Calculated properties

NaLaCd4P4 [P2/m], (100) surface, 7.0 Å film by DFT (PBE) -> ionization potential 4.3 eV
cadmium telluride, (110) face, 6.9 Å slab by PBE0@PBE -> ionization potential 6.1 eV [observed: ionisation energy = 5.8 eV ((110) face)]
Ga2NAs [P3m1], (11-20) surface, 7.1 Å film by DFT (PBEsol) -> ionization potential 5.0 eV
CuPt-ordered Ga<sub>0.5</sub>Al<sub>0.5</sub>As, (11-20) face, 14.0 Å slab by DFT (r2SCAN) -> ionization potential 5.4 eV